DFT results

[DFT (PBE)] TiN (I4/mmm): V/N = 9.6 Å^3/atom; vs measured: TiN (Fm-3m): volume 9.51 Å³/atom (diffraction)
[DFT (PBE)] WMo2 (Fmmm): V/N = 15.9 Å^3/atom
[PBEsol+D3] InGa2AlP3Sb (#6): calculated electronic band gap = 0.00 eV
[PET-OMat-S (machine-learned potential)] VMoGe4(010) surface (#11), 3.4 Å film: E_surf = 1.41 J m⁻²
[DFT (PBE)] GeYSbTe4, 2D sheet (remark: doubtful): vacuum work function = 3.54 eV
[SevenNet-0 (machine-learned potential)] CoNi2PdSi8 (#25): Voigt–Reuss–Hill shear modulus = 17.03 GPa, Hill-averaged Young's modulus = 49.21 GPa, highest Γ-point phonon frequency of the simulation cell = 362.6 cm-1, energy relative to the composition-weighted average of CoNi3Si8 and CoPd3Si8 in their Pmmm forms = 4.378 meV/atom, polycrystalline Poisson's ratio ν (Hill average) = 0.445, polycrystalline P-wave velocity = 5.823 km/s
[PBEsol+D3(BJ)] Sn4S6TeSe (#160) (remark: doubtful: the gap is so narrow that the bands may be inverted): electron band mass = 0.44 m0
[DFT-LDA] TiO (P-6m2) (remark: doubtful): density of states N(E) averaged over approximately EF ± 0.2 eV = 0.036 states/eV per atom
[DFT (PBE)] Sn2SiGe3 (P3m1): a-axis lattice constant = 4.216 Å, c-axis length = 21.19 Å
[DFT-LDA] GaSbTe3, 2D sheet (remark: doubtful): vacuum work function = 5.00 eV
[PET-OMAD-S (machine-learned potential)] VW2Ta3C6 (P-6): bulk elastic modulus = 277 GPa
[DFT (PBE)] rutile-type tungsten dioxide(100) surface, 5.0 Å film: E_surf = 1.70 J m⁻²